Q: What does MACE-MPA-0 (machine-learned potential) give for HfTiN (Cmmm) (+2.4% uniaxial strain along [010])?
A: The energy relative to the unstrained cell is 6.282 meV/atom and the uniaxial stress, positive in tension is 5.918 GPa.

Q: What does PBE0@PBE give for Al5GaSb6 (P31m)?
A: The theoretical smallest direct gap is 1.943 eV.

Task: estimate the PET-OMat-S (machine-learned potential) result for ZrNbTa2Si4 (Pmmm).
Answer: energy of formation -0.3 eV per atom

Q: What does DFT-PBEsol give for ordered Sc0.5Al0.5N (P4/mmm)?
A: The volume is 10 Å³ per atom.

Task: estimate the PET-MAD-S 1.6 (machine-learned potential) result for AuCu3-type lanthanum tristannide (ε_[001] = +0.75%, uniaxial).
Answer: lowest optical phonon at the zone centre (negative if imaginary) 41.90 cm⁻¹

Q: What does PET-OMAD-S (machine-learned potential) give for ordered Ta0.25Nb0.75N (Pmm2) (-3% (001) biaxial strain, out-of-plane dimension fixed)?
A: The energy relative to the unstrained cell is 44.13 meV/atom and the mean in-plane stress, positive in tension is -24.38 GPa.

Q: What does DFT-HSE06 give for ScY2AlO6 (R3)?
A: The theoretical band gap is 6.4 eV.

Q: What does DFT-r2SCAN give for Cs (Im-3m)?
A: The volume is 123 Å³ per atom.
Experiment gives it a volume of 110.45 Å³/atom (5 K, diffraction).

Task: estimate the mBJ result for BeMgO2 (P3m1).
Answer: hole mass (harmonic mean over directions) 3.229 m_e

Task: estimate the PET-OMat-S (machine-learned potential) result for YRu3Si2 (P6/mmm).
Answer: volume 16 Å³ per atom

Q: What does rigid-ion Morse (force field) give for ordered Mg0.25Zn0.75O (P3m1) (ε_[0001] = -2%, uniaxial)?
A: The volume is 12 Å³ per atom.

Task: estimate the PBE0@PBE result for cadmium metastannate (CdSnO3) (R32).
Answer: theoretical smallest direct gap 2.814 eV
Measurements on CdSnO3 (Pnma) find an optical gap of 3.0 eV (at an unstated temperature).

Q: What does DFT-r2SCAN give for a two-dimensional crystal of VReSe4?
A: The hole mass (harmonic mean over directions) is 1.454 m_e.

Task: estimate the DFT-PBE result for Fe2CoPd2Ni (Amm2) (ε_[010] = -1.5%, uniaxial).
Answer: volume 13 Å³ per atom

Q: What does PET-OMAD-S (machine-learned potential) give for ordered Nb0.8Ta0.2N (P-6m2)?
A: The volume is 11 Å³ per atom.

Task: estimate the GFN1-xTB (tight binding) result for zinc-blende gallium arsenide (ε_[110] = +1%, uniaxial) (remark: without LO-TO splitting).
Answer: top optical phonon 213 cm⁻¹
Experimentally, unstrained GaAs (F-43m) has a highest zone-centre phonon of 269.1 cm⁻¹ (polycrystal, 295 K, micro-Raman).